DFT results

crystal & space group & system & functional & bulk modulus [GPa] & experimental value \\
\hline
In2SeS & R3m & - & optB88-vdW & 30 & - \\
Na6SbBi & P-6m2 & on the lattice of Na6AsBi & SevenNet-0 (machine-learned potential) & 22 & - \\
rhombohedral Mg$_{2}$PBr & R3m, no. 160 & in the Mg$_{2}$PI lattice & vdW-DF-cx & 11 & - \\
monoclinic Ta$_{5}$MoC$_{6}$ & C2/m, no. 12 & - & SevenNet-0 (machine-learned potential) & 318 & - \\
hexagonal cadmium telluride (CdTe) & P6$_{3}$/mmc, no. 194 & - & PET-MAD-S 1.6 (machine-learned potential) & 50 & CdTe (zincblende, F-43m): bulk modulus 42 GPa (powder, high-pressure XRD) \\
rhombohedral BiRuO$_{3}$ & R3c, no. 161 & - & GGA-PBE & 151 & - \\
cubic RbAgF$_{3}$ & Pm$\bar{3}$m, no. 221 & Pm-3m starting model & DFT-LDA & 82 & - \\
Nb2AlC MAX phase & P63/mmc & on the lattice of Nb2GaC & PET-OMat-S (machine-learned potential) & 167 & unstrained Nb2AlC (P63/mmc): bulk modulus 165 GPa (sound velocities) \\
TiSn3S8 & R-3m & - & PET-MAD-S 1.6 (machine-learned potential) & 47 & - \\
orthorhombic PbGeO$_{4}$ & Pmn2$_{1}$, no. 31 & - & SevenNet-0+D3(BJ) (machine-learned potential) & 152 & - \\
V2PbGe & Pmmm & - & PET-OMat-S (machine-learned potential) & 111 & - \\
hexagonal yttrium monotelluride (YTe) & P6$_{3}$/mmc, no. 194 & - & GGA-PBE & 60 & YTe (phase not stated): bulk modulus 67 GPa \\
rhombohedral La$_{2}$NP & R$\bar{3}$m, no. 166 & - & PET-OMAD-S (machine-learned potential) & 89 & - \\
trigonal InGaN$_{2}$ & P3m1, no. 156 & - & GFN1-xTB (tight binding) & 86 & - \\
cubic Ca$_{3}$PbSe & Pm$\bar{3}$m, no. 221 & at a pressure of 1 GPa & PET-OMAD-S (machine-learned potential) & 38 & - \\
tetragonal Ti$_{3}$NbN$_{4}$ & P4/mmm, no. 123 & - & SevenNet-l3i5 (machine-learned potential) & 296 & - \\